Calculated properties

gamma-TeO2
functional: r²SCAN
clamped-ion permittivity ε_∞ computed with the r2SCAN functional: 4.56
observed: TeO2 (alpha, tetragonal paratellurite, P41212): electronic permittivity = 5.38 (single crystal, along c, 300 K, FT-IR reflectance)